Computed values

According to r²SCAN+rVV10, Rb₃PbNp₃Se₈ (R3̄m) has an electrons per atom (filled shells, Rb 4p) of 6.0, a band centre from the valence band top (filled shells, Rb 4p) of -11.46 eV, an electrons per atom (filled shells, Pb 6s) of 1.9, a band centre from the valence band top (filled shells, Pb 6s) of -7.02 eV, an electrons per atom (filled shells, Pb 6p) of 1.6 and an electrons per atom (filled shells, Np 6d) of 2.1.

According to r2SCAN meta-GGA, Lu₃HgN (Pm3̄m) has a reflectance (450 nm) of 53 %, a reflectance (550 nm) of 49 %, a reflectance (633 nm) of 49 % and a reflectance (650 nm) of 47 %.

At the r²SCAN+rVV10 level, Ba3AlP3 (P21/c) shows a field gradient Vzz (Al) of 1.50 ×10²¹ V/m², a field gradient's asymmetry (Al) of 0.32, a quadrupole coupling size (Al) of 5.31 MHz and a highest NQR line (Al) of 1.56 MHz.

According to r2SCAN meta-GGA, Sc₄Mo₂Al₃C₃ (C2/c) has a field gradient Vzz (Mo) of 5.16 ×10²¹ V/m², a field gradient's asymmetry (Mo) of 0.85, a quadrupole coupling size (Mo) of 2.74 MHz and a highest NQR line (Mo) of 0.743 MHz.

At the r²SCAN+rVV10 level, CeOI (P4/nmm) shows an other spins edge below the valence band top of 2.37 eV and an other spins edge above the conduction band bottom of 0.58 eV.

At the r2SCAN meta-GGA level, CuP₄ (P2₁/c) shows a permittivity at 633 nm (ε1) of 10 and a permittivity at 633 nm (ε2) of 7.3.

According to r2SCAN meta-GGA, SrLaCu₂Si₂ (P3̄m1) has a field gradient Vzz (Sr) of -4.20 ×10²¹ V/m², a field gradient's asymmetry (Sr) of 0.00, a quadrupole coupling size (Sr) of 31.0 MHz, a highest NQR line (Sr) of 5.16 MHz, a field gradient Vzz (La) of -3.64 ×10²¹ V/m² and a field gradient's asymmetry (La) of 0.00.

According to r2SCAN meta-GGA, ScIr2Ga (P4/mmm) has a permittivity at 633 nm (ε1) of 10 and a permittivity at 633 nm (ε2) of 23.

At the r2SCAN meta-GGA level, Rb2Ba2NpO6 (C2/m) shows an electron mass (at 5° from the normal to the bc plane) of 11 m_e, an electron mass (at 5° from c) of 16 m_e and an electron mass (along b) of 18 m_e.

At the r2SCAN meta-GGA level, Li₇N₂H (R3̄m) shows a mean Bader charge (Li) of 0.85 e, a mean Bader charge (N) of -2.51 e and a mean Bader charge (H) of -0.93 e.

At the r2SCAN meta-GGA level, Cu₃Sb (P6₃/mmc) shows a reflectance (450 nm) of 57 %, a reflectance (550 nm) of 68 %, a reflectance (633 nm) of 73 % and a reflectance (650 nm) of 73 %.

According to r2SCAN meta-GGA, the 189Os Mössbauer spectrum of Na₂NiOsO₆ (P2₁/c) has an isomer shift against a source of ¹⁸⁹Ir (Os) of -2.50 mm/s.

According to r²SCAN+U, CaBiCr2O6 (Pmn21) has a states at the Fermi level of 0.16 per eV per atom.

According to r2SCAN meta-GGA, ordered Sr₀.₇₅Ca₀.₂₅SnO₃ (Pm) has a shear modulus of 85.9 GPa, a Young's modulus of 219 GPa, a Poisson ratio of 0.28, a density of 6.17 g/cm³, a hydrostatic bulk modulus of 163 GPa and a universal anisotropy index of 0.03.

At the r²SCAN+rVV10 shifted to the HSE06 gap level, ordered LiSr₀.₅Ca₀.₅Br₃ (R3) shows an onset of direct absorption at 1 per μm of 5.96 eV, a computed onset above band gap of 0.08 eV, an onset of direct absorption at 10 per μm of 6.50 eV, a direct absorption at 589 nm of 0.00 per μm and an efficiency of an ideal solar cell 0.5 μm thick by direct absorption of 0.0 %.

At the r2SCAN meta-GGA level, BaLa₂F₈ (C2/m) shows an electrons per atom (filled shells, Ba 5p) of 5.9, a band centre from the valence band top (filled shells, Ba 5p) of -8.57 eV, an electrons per atom (filled shells, La 5d) of 0.9, a band centre from the valence band top (filled shells, La 5d) of -1.93 eV, an electrons per atom (filled shells, La 4f) of 0.2 and a band centre from the valence band top (filled shells, La 4f) of -1.15 eV.

According to r2SCAN meta-GGA, FeRh₄CuAl₂ (P4/mmm) has an elastic constant (C11) of 366 GPa, an elastic constant (C12) of 113 GPa, an elastic constant (C13) of 167 GPa, an elastic constant (C33) of 309 GPa, an elastic constant (C44) of 123 GPa and an elastic constant (C66) of 70.9 GPa.

According to r2SCAN meta-GGA, the 119Sn Mössbauer spectrum of CaLaPd₅Sn₂ (P4/mmm) has an isomer shift against CaSnO3 or SnO2 (Sn) of 1.69 mm/s, a quadrupole splitting (Sn) of -0.69 mm/s, a field gradient Vzz (Sn) of 8.36 ×10²¹ V/m² and a field gradient's asymmetry (Sn) of 0.00.

According to r2SCAN meta-GGA, La2Au5Al8Si2 (Cmmm) has a states at the Fermi level of 0.35 per eV per atom.

According to r2SCAN meta-GGA, ScMgRhGa (F4̄3m) has an electrons per atom (filled shells, Ga 4p) of 2.9 and a band centre from the Fermi level (filled shells, Ga 4p) of -2.70 eV.

At the r²SCAN+rVV10 level, Sr₂PdSb₃ (Pmm2) shows a volume of 30.0 Å³/atom.

According to r2SCAN meta-GGA, Yb₄Mn₂Sn₅ (C2/m) has a states at the Fermi level of 0.72 per eV per atom.

According to r2SCAN meta-GGA, Nb₃V₃Ir₂ (R32) has an electrons per atom (filled shells, Nb 4d) of 4.3, a band centre from the Fermi level (filled shells, Nb 4d) of -2.59 eV, an electrons per atom (filled shells, V 3d) of 3.9, a band centre from the Fermi level (filled shells, V 3d) of -1.85 eV, an electrons per atom (filled shells, Ir 5d) of 7.8 and a band centre from the Fermi level (filled shells, Ir 5d) of -3.79 eV.

According to r2SCAN meta-GGA, LaIr2P (Cmcm) has a formation energy of -1.07 eV/atom.

According to r2SCAN meta-GGA, Sr₈In₂Sn (C2/m) has a log moment slope with log volume of 0.83 and a hydrostatic bulk modulus of 19.4 GPa.

At the HSE06 hybrid DFT level, CdGaSbS (R3m) shows a computed least direct gap of 0.91 eV, a computed band gap with spin-orbit coupling of 0.68 eV and a computed least direct gap with spin-orbit coupling of 0.68 eV.

According to r2SCAN meta-GGA, LaMgCuAu (F4̄3m) has a wavelength (dip in reflectance) of 470 nm and a reflectance (dip in reflectance) of 44 %.

At the r2SCAN meta-GGA level, LaMn₂AsN₂ (P2₁/m) shows a states at the Fermi level per eV per atom of its element (La 5d) of 0.076, a states at the Fermi level per eV per atom of its element (La 4f) of 0.030, a states at the Fermi level per eV per atom of its element (Mn 3d) of 0.37, a states at the Fermi level per eV per atom of its element (As 4s) of 0.007, a states at the Fermi level per eV per atom of its element (As 4p) of 0.059 and a states at the Fermi level per eV per atom of its element (N 2p) of 0.088.

At the r2SCAN meta-GGA level, Tl₂Ba₂CaCu₂O₈ (I4/mmm) shows a volume of 14.8 Å³/atom. Experiment gives it a volume of 14.52 Å³/atom (diffraction).

At the HSE06 hybrid DFT level, Sr4SnI4 (C2/m) shows a computed least direct gap of 0.80 eV, a computed band gap with spin-orbit coupling of 0.69 eV and a computed least direct gap with spin-orbit coupling of 0.79 eV.

At the r2SCAN meta-GGA level, LaAg2Zn (C2/c) (remark: elastically unstable) shows a density of 7.98 g/cm³.

At the r2SCAN meta-GGA level, La₂NiGe₃ (Fmmm) shows a states at the Fermi level of 0.52 per eV per atom.